First-principles data

## orthorhombic Sn$_{2}$FeMn$_{5}$ (No. 38)
SevenNet-0 (machine-learned potential) results
formation energy: 0.12 eV/atom

## orthorhombic AuPdGe$_{2}$ (No. 31)
GGA-PBE results
volume: 18.1 Å³/atom

## monoclinic InB$_{2}$N$_{2}$Sb (No. 8)
PBE+D4 results
volume: 15.5 Å³/atom

## rhombohedral ZrCdAu$_{6}$Se$_{6}$ (No. 146), ε$_{biax}$ = +1.5% in the (0001) plane
GGA-PBEsol results
remark: doubtful
lattice constant c: 19.53 Å
strain normal to the (0001) plane: -1.028 %

## GaAl3N2P2 (Pm)
PET-OMat-S (machine-learned potential) results
lowest optical phonon at the zone centre (negative if imaginary): 119.5 cm⁻¹

## α-silicon nitride (No. 159), ε$_{biax}$ = -1% in the (0001) plane
GGA-PBE results
mean electron effective mass: 0.71 m_e
experimental value: Si3N4 (amorphous): electron mass 0.5 m_e (film, approximate value)

## double perovskite Cs2AgSbBr6 (Fm-3m)
PBE+D3 results
calculated band gap: 0.89 eV
experimental value: band gap 1.64 eV (double perovskite, indirect)

## orthorhombic Li$_{8}$SiGeO$_{8}$ (No. 38), ε = +1.6% along [010], all other strain components zero
GGA-PBEsol results
mean electron effective mass: 0.63 m_e

## rhombohedral ordered In$_{2}$S$_{1.5}$Se$_{1.5}$ (No. 155)
r²SCAN results
calculated band gap: 0.24 eV

## orthorhombic Al$_{3}$InP$_{2}$As$_{2}$ (No. 25), ε$_{biax}$ = +1.5% in the (010) plane
PBE0@PBE results
calculated smallest direct gap: 2.704 eV

## Co2PtSi6 (P-3m1), on the lattice of Co2NiSi6
rSCAN results
density of states within about 0.2 eV of the Fermi level: 0.199 states/eV per atom

## monoclinic ZnSb$_{4}$ (No. 14)
GGA-PBE results
density: 5.903 g/cm³
mean distance to the nearest neighbour: 2.773 Å
lattice constant a: 6.047 Å
lattice constant b: 5.923 Å
lattice constant c: 8.679 Å
β of the conventional cell: 90.86 °

## cubic ordered Al$_{0.25}$In$_{0.75}$N (No. 215)
GGA-PBE results
mean electron effective mass: 0.06 m_e

## alpha-lithium aluminate, uniaxial [0001] strain of -1%
rigid-ion Morse (force field) results
energy relative to the unstrained cell: 0.630 meV/atom
uniaxial stress, positive in tension: -2.553 GPa

## trigonal Al$_{2}$LaN$_{3}$ (No. 164)
GGA-PBE results
density of states within about 0.2 eV of the Fermi level: 0.227 states/eV per atom

## tetragonal SRO (No. 140)
RPBE results
density of states within about 0.2 eV of the Fermi level: 0.418 states/eV per atom
spin polarisation near the Fermi level: -43.75 %
largest spin moment on one atom: 1.325 μB
experimental value: SrRuO3 (perovskite, Pnma): ordered moment 1.4 μB (for Ru, neutron diffraction)

## hexagonal indium monotelluride (No. 194)
r2SCAN+rVV10 results
calculated smallest direct gap: 0.815 eV
experimental value: InTe (P63/mmc): band gap 2.1 eV (film, 1 layer, scanning tunnelling spectroscopy)

## orthorhombic CoRe$_{2}$Ca$_{3}$O$_{9}$ (No. 63)
PBE+U results
net magnetic moment: 0.21 μB/atom

## GaIn$_{4}$AlSe$_{6}$, two-dimensional crystal
HSE06@PBE results
remark: doubtful
ionization energy: 6.28 eV

## orthorhombic NiIrTi$_{2}$Si$_{2}$ (No. 31), ε$_{biax}$ = -1.5% in the (100) plane
GGA-PBEsol results
volume: 13.4 Å³/atom

## La2Mg17 (R-3m)
GGA-PBEsol results
remark: without LO-TO splitting
highest zone-center phonon frequency: 323 cm-1

## orthorhombic NbTaSe$_{5}$ (No. 38), under 0.5 GPa
GGA-PBE results
density of states within about 0.2 eV of the Fermi level: 0.584 states/eV per atom

## trigonal ordered SnS$_{0.5}$Se$_{1.5}$ (No. 164), ε$_{biax}$ = +1.5% in the (0001) plane
MACE-MPA-0+D3(BJ) (machine-learned potential) results
volume: 25.5 Å³/atom

## monoclinic TiHfSr$_{2}$O$_{6}$ (No. 12), at the lattice parameters of Sr$_{2}$HfSnO$_{6}$
r²SCAN results
mean distance to the nearest neighbour: 2.136 Å
mean distance from the Ti site to its 6 nearest neighbours: 2.000 Å